DFT results

crystal; space group; system; functional; result; experiment
terbium metaborate (TbB3O6); C2, no. 5; -; DFT (r2SCAN); cell volume per atom 11.7 Å3/atom; TbB3O6 (C2/c): volume = 9.72 Å³/atom (293 K, diffraction)
Y9Sn4Se10; C2/m, no. 12; -; DFT (r2SCAN); formation enthalpy -1.77 eV atom⁻¹; -
LiMgMn2GeAs; Pmm2, no. 25; -; DFT (r2SCAN); calculated direct band gap 0.62 eV; -
wurtzite gallium monoarsenide; -; -; DFT (r2SCAN); cell volume per atom 22.8 Å3/atom; GaAs (F-43m): volume = 22.59 Å³/atom (diffraction)
CsK4Ba; P-3m1; -; DFT (r2SCAN); "maximum magnetic moment on an individual atom 0.13 Bohr magnetons; Js 0.00 T; modulus of the electron spin polarization P(EF) 0.00 %"; -
Mg3AuGa3; C2/m; -; DFT (r2SCAN); bulk modulus 57 GPa; -
Ti2NbB6; R-3m, no. 166; -; phonons alone in r²SCAN, at 300 K; r2SCAN electron mean free path at room temperature 18.3 nm; -
InGeSiP; Pmm2, no. 25; -; a fit to the RPA's screening (on r²SCAN's bands); range-separation parameter μ 1.20 Å⁻¹; -
LiPr2FeO6; P21/c, no. 14; -; DFT (r2SCAN); "density 6.59 g/cm^3; energy relative to the most stable decomposition products -85 meV per atom"; -
trithorium tetraphosphide (Th3P4); I-43d, no. 220; temperature: 600, bands: hse06, carriers: electrons, doping: 19; derived from AMSET without the carriers' screening of phonons (r²SCAN's bands fitted to HSE06's, with spin-orbit coupling), and from the phonons' Boltzmann equation (r²SCAN); peak n-type ZT at 600 K with the lattice thermal conductivity scaled from 300 K 0.4; -
Sr4Ga10Sn13; I-43m; -; DFT-PBEsol; "G-modulus 7 GPa; elastic modulus (E) 19 GPa"; -
BaNi3Ge2; P63/mmc, no. 194; (11-20) slab, no spin; DFT (r2SCAN); surface energy 1.07 J/m2; -
Hf3W2Si3B; P63/mcm, no. 193; (11-20) slab; DFT (r2SCAN); surface energy 2.17 J/m2; -
ordered Mg0.5Cd2.5As2; Pmmn, no. 59; -; r²SCAN+rVV10; "density 5.85 g/cm^3; energy relative to the most stable decomposition products 2 meV per atom; E_coh 2.33 eV atom⁻¹"; -
Mo7N6; R-3m, no. 166; -; DFT (r2SCAN); cell volume per atom 10.4 Å3/atom; -
ordered Hf0.5Zr0.5S3; Pm, no. 6; -; HSE06+D3; cell volume per atom 19.7 Å3/atom; -